Simulation summary

Within r2SCAN+rVV10, Ca5Se2I6 (C2/m) is found to have a Ca-site bond distance averaged over the first neighbor shell of 2.946 Å.
Within rev-vdW-DF2, Sn2PtSe6 (C2/m) (remark: without LO-TO splitting) is found to have a highest Γ-point phonon frequency of 225 cm-1.
Sn3STe5 (P3m1) was studied in rev-vdW-DF2, where its density of states N(E) averaged over approximately EF ± 0.2 eV equals 0.581 states/eV per atom.
Within SevenNet-0 (machine-learned potential), MgV2O4 (I41/amd) (at 2.5 GPa) (remark: doubtful) is found to have an average volume per atom of 11 A^3/atom. In experiments on MgV2O4 (Fd-3m) at ambient pressure, the volume is 10.66 Å³/atom (diffraction).
Co2NiRuAl4 (Pmm2) was studied in DFT (LDA), where its total magnetic moment per atom equals 0.0 μB/atom.
Ba2MnO3 (P-3m1) (at 8 GPa) was studied in LDA+U, where its total magnetic moment per atom equals 0.8 μB/atom.
Within DFT-PBEsol, Zn2SSe (Cm) is found to have an average volume per atom of 21 A^3/atom.
Within TM, Cu3Ta13 (Amm2) is found to have a density of states N(E) averaged over approximately EF ± 0.4 eV of 0.909 states/eV per atom.
FeS2I (C2/m) was studied in DFT-PBEsol, where its average volume per atom equals 19 A^3/atom.
Within DFT (r2SCAN), Cd2Hg4S5Se (P3m1) is found to have an average volume per atom of 27 A^3/atom.
Cs2SiF6 (Fm-3m) (cell parameters taken from Cs2RuF6) was studied in DFT-PBEsol, where its electron effective mass equals 0.51 mₑ.
C4F6 (R-3m) (under 4.5 GPa pressure) was studied in HSE06+D3 (remark: doubtful), where its electron effective mass equals 3.50 mₑ.
Within r2SCAN+rVV10, ZrNbGaC (P-3m1) (P3m1 atomic arrangement with 0% mixed pairs) is found to have an average volume per atom of 16 A^3/atom.
r-BS (R-3m) was studied in RPA@r2SCAN, where its formation energy per atom equals -0.6 eV per atom.
Within rVV10, GeBi2Sb2Te7 (P-3m1) (remark: without LO-TO splitting) is found to have a highest Γ-point phonon frequency of 155 cm-1.
Within PET-OMat-S (machine-learned potential), ordered InAs0.25Sb0.75 (I222) is found to have a modulus of rigidity (Hill average) of 22.62 GPa, a Young's modulus (Voigt–Reuss–Hill average) of 58.77 GPa, a Poisson's ratio (Hill) of 0.299, a vL (polycrystal) of 3.383 km s⁻¹, a transverse acoustic velocity vT in polycrystalline form of 1.811 km s⁻¹ and a Debye temperature (elastic) of 200.5 K.